Calculated properties

Calculations on trigonal Mg3SeTe2 (space group P3m1, no. 156) with PET-OMat-S+D3(BJ) (machine-learned potential) yield a formation energy of -0.93 eV per atom.

Calculations on delta-NW (uniaxial strain ∥ [1-100]: +2.4%) with PBEsol (remark: without LO-TO splitting) yield a highest zone-center phonon frequency of 484 cm⁻¹.

Calculations on wurtzite MgTe (uniaxial strain ∥ [1-100]: +1%) with PET-OMAD-S (machine-learned potential) yield an energy relative to the unstrained cell of 0.332 meV/atom and a uniaxial stress, positive in tension of 0.323 GPa.

With LDA, we obtain for Cd3SSeTe (space group P3m1) (-1.5% biaxial strain in the (0001) plane) an energy relative to the unstrained cell of 3.675 meV/atom and a mean in-plane stress, positive in tension of -1.405 GPa.

Calculations on Pb3Sn2S5 (space group C2/m) (+1.12% shear strain between [100] and [010]) with LDA yield a computed band gap of 0.00 eV.

With r²SCAN, we obtain for a nanosheet of BiSbTe3 (remark: doubtful) an ionization potential of 5.36 eV.

Experimentally, GdN (Fm-3m) has an ordered moment of 7 μB (film, 79.4 nm, for Gd, SQUID saturation magnetisation). With PBEsol, we obtain for rock-salt GdN (biaxially strained by -4.5% in the (001) plane) a density of states within about 0.2 eV of the Fermi level of 0.094 states/eV per atom, a spin polarisation near the Fermi level of 46.29 %, a largest spin moment on one atom of 6.801 μB, an energy relative to the unstrained cell of 81.57 meV/atom and a mean in-plane stress, positive in tension of -21.44 GPa.

With SevenNet-l3i5 (machine-learned potential), we obtain for rhombohedral GaInO4Zn (space group R3m, no. 160) (biaxially strained by +1.2% in the (0001) plane) a volume of 12.3 Å³ per atom.

Calculations on rhombohedral Bi2CuLiS6 (space group R3, no. 146) (biaxially strained by -1.2% in the (0001) plane) with MACE-MPA-0 (machine-learned potential) yield an energy relative to the unstrained cell of 1.548 meV/atom and a mean in-plane stress, positive in tension of -0.972 GPa.

With PET-OMat-S (machine-learned potential), we obtain for tetragonal Ni2PdPt (space group P4mm, no. 99) a volume of 13.2 Å³ per atom.

With HSEsol, we obtain for trigonal AlGaN3Sc (space group P3m1, no. 156) a computed band gap of 2.51 eV.

Calculations on monoclinic MoO6Te (space group P2_1/m, no. 11) with rVV10 yield a mean distance from the Te site to its 5 nearest neighbours of 1.967 Å.

Calculations on tetragonal CuGeInSe4 (space group I-4, no. 82) with PBE+D3(BJ) yield a volume of 25.2 Å³ per atom.

With PBE, we obtain for rhombohedral HfO6Pb2Sn (space group R3m, no. 160) a formation energy of -2.00 eV per atom.

Calculations on monoclinic Cd2MgSe4Sn (space group C2/m, no. 12) (pressure: 12 GPa) with SevenNet-l3i5 (machine-learned potential) yield a volume of 20.5 Å³ per atom.

With Stillinger-Weber (force field), we obtain for tetragonal SeTe2Zn3 (space group I-4m2, no. 119) a shear modulus (Hill average) of 27.22 GPa, a Young's modulus (Hill average) of 71.87 GPa, an elastic constant C11 of 108.9 GPa, an elastic constant C12 of 42.89 GPa, an elastic constant C13 of 51.54 GPa and an elastic constant C33 of 90.74 GPa.

With PBEsol, we obtain for Ba2BiNbO6 (space group I4/m) a formation energy of -2.60 eV per atom.

Calculations on tetragonal Cd2MgSe3 (space group I-4m2, no. 119) with PBE (remark: doubtful) yield a static dielectric constant of 10.0.

Calculations on a sheet of ScInSe3 with HSE06 yield a computed smallest direct gap of 1.495 eV.

Calculations on hexagonal PtSi (space group P6_3mc, no. 186) with MS2 (remark: doubtful) yield a density of states within about 0.2 eV of the Fermi level of 0.321 states/eV per atom and a mean Fermi velocity of 9.535 10⁵ m/s.

Calculations on tetragonal Ca2O6SnZr (space group P4/mmm, no. 123) with rigid-ion Morse (force field) (remark: without LO-TO splitting) yield a highest zone-center phonon frequency of 979 cm⁻¹.

With PBEsol, we obtain for tetragonal HfO8Si2Ti (space group I-4m2, no. 119) a computed band gap of 2.65 eV.

Calculations on a nanosheet of BiMnSbTe4 (+2.4% in-plane biaxial strain) with r2SCAN+rVV10 yield an ionization potential of 5.04 eV.

With PBE+U, we obtain for monoclinic GdNi8Si3 (space group C2/c, no. 15) a volume of 12.3 Å³ per atom.

With PBEsol, we obtain for Mg2CdZnO4 (space group C2) a formation energy of -1.98 eV per atom.

With PBEsol, we obtain for L10 MnGa (space group P4/mmm) (remark: doubtful: it includes the strain energy of another functional's geometry) a formation energy of -0.12 eV per atom.

With PBEsol, we obtain for In3P2Sb (space group C2221) a formation energy of -0.13 eV per atom.

As measured, Fe (Im-3m) has a bulk modulus of 168 GPa (293 K). Calculations on bcc Fe (space group Im-3m, no. 229) with optB86b-vdW yield a bulk modulus of 213 GPa.

Calculations on tetragonal Bi2SnSr (space group I4/mmm, no. 139) (uniaxial strain ∥ [110]: -1.6%) with PBEsol yield a volume of 30.0 Å³ per atom.

Calculations on trigonal Al2Ga (space group P-3m1, no. 164) with PBEsol yield a lowest optical phonon at the zone centre (negative if imaginary) of 70.21 cm⁻¹.

Calculations on monoclinic InN8ScY6 (space group C2/m, no. 12) (uniaxial strain ∥ [001]: +1.2%) with LDA yield an energy relative to the unstrained cell of 1.683 meV/atom and a uniaxial stress, positive in tension of 3.455 GPa.

When HfO2 (P21/c) is measured, a = 5.116, b = 5.172, c = 5.295 Å (on the paper's own axes). When unstrained HfO2 (monoclinic, baddeleyite type, P21/c) is measured, the density is 10.108 g/cm³ (298 K, X-ray density). Calculations on monoclinic HfO2 (uniaxial strain ∥ [001]: -3%) with PBEsol yield a lattice constant a of 5.075 Å, a lattice constant b of 5.206 Å, a lattice constant c of 5.088 Å, a density of 10.53 g/cm³, a mean distance to the nearest neighbour of 2.063 Å and a shortest distance from Hf to its first shell of neighbours of 2.034 Å.